First-principles data

Task: estimate the DFT-LDA result for rock-salt VN (space group Fm-3m).
Answer: mean atomic volume 8.3 Å^3/atom
In experiments on VN (Fm-3m), the volume is 8.79 Å³/atom (diffraction).

Q: What does DFT-LDA give for Mn2NAs (space group P-6m2, #187)?
A: The mean atomic volume is 10.1 Å^3/atom.

Q: What does GGA-PBEsol give for Fe2SSe (space group P21/m) (-2% uniaxial strain along [100]) (remark: doubtful)?
A: The density of states within about 0.2 eV of the Fermi energy is 0.406 states/eV per atom.

Q: What does GGA-PBE give for Nb4WC5 (space group R-3m)?
A: The mean atomic volume is 11.1 Å^3/atom.

Task: estimate the BLYP result for CoWGe (space group P3_112, #151).
Answer: enthalpy of formation 0.29 eV/atom

Q: What does WC give for a freestanding sheet of Ge2SSe (+2% biaxial strain in its plane)?
A: The EA is 3.56 eV.

Q: What does r²SCAN give for WHfN2 (space group P-6m2, #187)?
A: The lattice parameter a is 2.945 Å, the c is 5.766 Å, the mass density is 14.97 g/cc, the mean nearest-neighbour distance is 2.186 Å, the min. N–1NN distance is 2.140 Å and the distance from nitrogen to the furthest atom in its first coordination sphere is 2.601 Å.

Task: estimate the GLLB-SC result for Al3Ga2Sb5 (space group Cm, #8) (remark: doubtful).
Answer: electron effective mass m* 0.07 mₑ

Task: estimate the GFN1-xTB (tight binding) result for Si4GeSn3 (space group R3m, #160) (-1.6% biaxial strain in the (0001) plane).
Answer: E_strain 4.104 meV/atom and average in-plane stress (σxx + σyy)/2 (tensile > 0) -1.506 GPa

Q: What does GGA-PBE give for Al2Ni6Er3 (space group Im-3m, #229)?
A: The mean atomic volume is 15.8 Å^3/atom.

Task: estimate the GGA-PBE result for TiCaO2S (space group P4/mmm, #123).
Answer: electron effective mass m* 0.45 mₑ

Q: What does GGA-PBE give for Zr2MoSiO8 (space group P-42m, #111) (at 7.5 GPa)?
A: The density of states within about 0.4 eV of the Fermi energy is 0.265 states/eV per atom.

Task: estimate the GGA-PBE result for AlGaAs2 (space group P3m1, #156).
Answer: enthalpy of formation -0.41 eV/atom

Task: estimate the GGA-PBEsol result for wurtzite MgSe (space group P63mc) (+3% biaxial strain in the (11-20) plane).
Answer: mean atomic volume 26.9 Å^3/atom

Task: estimate the GGA-PBE result for L12 AuPd3.
Answer: C44 68.42 GPa, Hill-averaged Poisson ratio 0.369, polycrystalline longitudinal sound velocity 4.078 km/s, S-wave velocity of the polycrystalline material 1.860 km/s and Debye temperature from elastic constants 248.1 K

Q: What does AM05 give for V6GaSi (space group Pm-3) (+3% biaxial strain in the (001) plane)?
A: The density of states within about 0.2 eV of the Fermi energy is 1.532 states/eV per atom and the maximum spin magnetic moment on a single atom is 0.000 Bohr magnetons.

Q: What does PET-OMat-S+D3(BJ) (machine-learned potential) give for ZrSiC2 (space group P3m1, #156) (at 9 GPa)?
A: The mean atomic volume is 12.5 Å^3/atom.

Task: estimate the MACE-MPA-0 (machine-learned potential) result for MoZrTi2Si4 (space group C2/m, #12).
Answer: enthalpy of formation -0.55 eV/atom

Q: What does vdW-DF-cx give for spinel NbZnLiO4?
A: The computed band gap is 2.91 eV.

Task: estimate the GGA-PBE result for CuNaCl2 (space group P4/mmm, #123) (remark: doubtful: the gap is so narrow that the bands may be inverted).
Answer: hole eff. mass (directional harmonic avg.) 1.125 mₑ

Task: estimate the RPBE result for Ba6LiNaN2 (space group P-6m2, #187) (remark: without LO-TO splitting).
Answer: maximum zone-center phonon frequency (no LO-TO splitting) 380 1/cm

Q: What does HSE03 give for TiCu4S4 (space group I-42m, #121) (at 20 GPa)?
A: The computed band gap is 2.19 eV.

Task: estimate the GGA-PBE result for tetragonal WSi2 (-2.4% biaxial strain in the (001) plane) (remark: without LO-TO splitting).
Answer: maximum zone-center phonon frequency (no LO-TO splitting) 437 1/cm
As measured, WSi2 (I4/mmm) has a highest zone-centre phonon of 450 cm⁻¹ (film, Raman scattering).

Task: estimate the GGA-PBEsol result for MgS (space group P6_3mc, #186) (+1% biaxial strain in the (0001) plane).
Answer: hole eff. mass (directional harmonic avg.) 0.653 mₑ, E_strain 1.373 meV/atom and average in-plane stress (σxx + σyy)/2 (tensile > 0) 0.968 GPa

Task: estimate the BLYP result for YScGaN3 (space group Imm2).
Answer: electron effective mass m* 0.42 mₑ

Q: What does GGA-PBEsol give for ZrSiN2O (space group Cc, #9)?
A: The mean atomic volume is 15.3 Å^3/atom.

Task: estimate the r2SCAN+D3(BJ) result for AuAgGa2 (space group Fm-3m) (at 6 GPa).
Answer: computed band gap 0.00 eV

Task: estimate the r2SCAN+rVV10 result for WTiHf2O8 (space group Pmmm, #47) (+2.4% uniaxial strain along [100]).
Answer: density of states within about 0.4 eV of the Fermi energy 0.206 states/eV per atom, DOS spin polarization near EF 94.32 % and maximum spin magnetic moment on a single atom 1.410 Bohr magnetons

Q: What does rev-vdW-DF2 give for orthorhombic GeTe (remark: doubtful)?
A: The mean nearest-neighbour distance is 2.908 Å and the average nearest-neighbor distance at the 3-coordinate Te site is 2.920 Å.

Q: What does SevenNet-l3i5 (machine-learned potential) give for NiCo2Ru3 (space group P4/mmm, #123)?
A: The bulk modulus B is 225 GPa.

Task: estimate the GGA-PBEsol result for Hf2SnSrO6 (space group P4/mmm, #123).
Answer: lowest ω_opt(Γ) (< 0 if imaginary) -144.4 1/cm, one-third of the trace of the high-frequency dielectric tensor 5.714, mean long-wavelength refractive index 2.390 and optical birefringence (extraordinary minus ordinary) -0.071

Q: What does GGA-PBE give for HfTi2CN2 (space group P-3m1, #164) (on the lattice of Ti2VCN2)?
A: The mean nearest-neighbour distance is 2.105 Å and the average nearest-neighbor distance at the 6-coordinate Hf site is 2.150 Å.